DFT results

Task: estimate the PW91 result for MoSeTe (P-6m2, No. 187) (+2.4% biaxial strain parallel to (0001)).
Answer: theoretical smallest direct gap 0.366 eV

Q: What does HSE06@PBE give for the strontium zirconium tin oxide Sr3Zr2SnO9 (P4/mmm, No. 123) (at 3 GPa)?
A: The theoretical smallest direct gap is 5.172 eV.

Task: estimate the PBE0 result for ordered Ti0.5Zr0.5O2 (I-4m2, No. 119) (with the lattice vectors of HfZrO4).
Answer: theoretical smallest direct gap 4.422 eV
In the lab, unstrained Ti0.5Zr0.5O2 (alloy, Pbcn) shows a band gap of 3.65 eV (diffuse reflectance at room temperature).

Q: What does mBJ give for GeC3O8 (C2, No. 5) (ε_[100] = +1%, uniaxial)?
A: The theoretical smallest direct gap is 6.755 eV.

Q: What does DFT-r2SCAN give for the cesium silver copper oxide Cs2AgCuO2 (C2/m, No. 12)?
A: The theoretical smallest direct gap is 1.466 eV.

Task: estimate the GW (G₀W₀@PBE) result for 2H-AlP (+1% biaxial strain parallel to (0001)).
Answer: theoretical smallest direct gap 3.109 eV
Measurements on unstrained AlP (zincblende, F-43m) find a smallest direct gap of 3.62 eV (298 K).

Q: What does GLLB-SC give for O (P3221, No. 154)?
A: The theoretical smallest direct gap is 6.069 eV.

Task: estimate the GW (G₀W₀@PBE) result for InGaO3 (P63/mmc).
Answer: theoretical smallest direct gap 2.714 eV
When InGaO3 (β-Ga2O3 type, C2/m) is measured, the band gap is 3.3 eV (approximate).